DFT results

Within r2SCAN-L, Sc3NiGa3Si2 in P-62m is found to have a mean density of states in a window of roughly ±0.2 eV centred on EF of 0.480 states/eV per atom. α-BeO (under biaxial strain of +1.5% in the (11-20) plane, other dimensions fixed) was studied in DFT-LDA, where its E_strain equals 5.068 meV per atom and its half-trace of the in-plane stress tensor (compression negative) equals 8.178 GPa. Within r2SCAN meta-GGA, TlPbGaF6 in P3 (remark: without LO-TO splitting) is found to have a highest-frequency Γ mode without LO–TO splitting of 524 cm^-1. SnMgPb2Te4 in P4mm, no. 99 was studied in r2SCAN meta-GGA, where its volume per atom equals 32.4 Å3/atom. AgCu3V6 in Amm2, no. 38 was studied in PET-OMat-S (machine-learned potential), where its polycrystalline shear modulus in the Voigt-Reuss-Hill approximation equals 50.18 GPa, its Hill-averaged Young's modulus equals 136.1 GPa, its frequency of the highest optical mode at Γ in the computed cell equals 297.2 cm^-1, its alloy formation enthalpy from the I4/mmm parent compounds V3Ag2 and V3Cu2 equals 26.93 meV per atom, its ν_VRH equals 0.356 and its aggregate compressional wave velocity VP equals 5.485 km/s. Within PBEsol+DMFT, Cu2PtCo in C2/m, no. 12 is found to have a theoretical VBM–CBM gap of 0.00 eV. Within HSE06 hybrid DFT, SnGeTe in P4/nmm, no. 129 is found to have a mean density of states in a window of roughly ±0.2 eV centred on EF of 0.314 states/eV per atom. VHfS4 in P2/m, no. 10 was studied in r2SCAN+D3(BJ), where its volume per atom equals 19.8 Å3/atom. ordered Mg0.5Zn0.5Lu in Fm-3m, no. 225 was studied in r2SCAN meta-GGA, where its volume per atom equals 22.9 Å3/atom. MnSF in P3m1, no. 156 was studied in r2SCAN+rVV10 (remark: not the ground state), where its magnetic moment per atom equals 1.33 μB per atom. epsilon-Fe3N was studied in GGA-PBEsol, where its magnetic moment per atom equals 1.44 μB per atom. In experiments on it, the saturation moment per atom is 1.5 μB (spontaneous magnetisation). BaZnCd in C2/m was studied in GGA-PBEsol (remark: without LO-TO splitting), where its highest-frequency Γ mode without LO–TO splitting equals 137 cm^-1.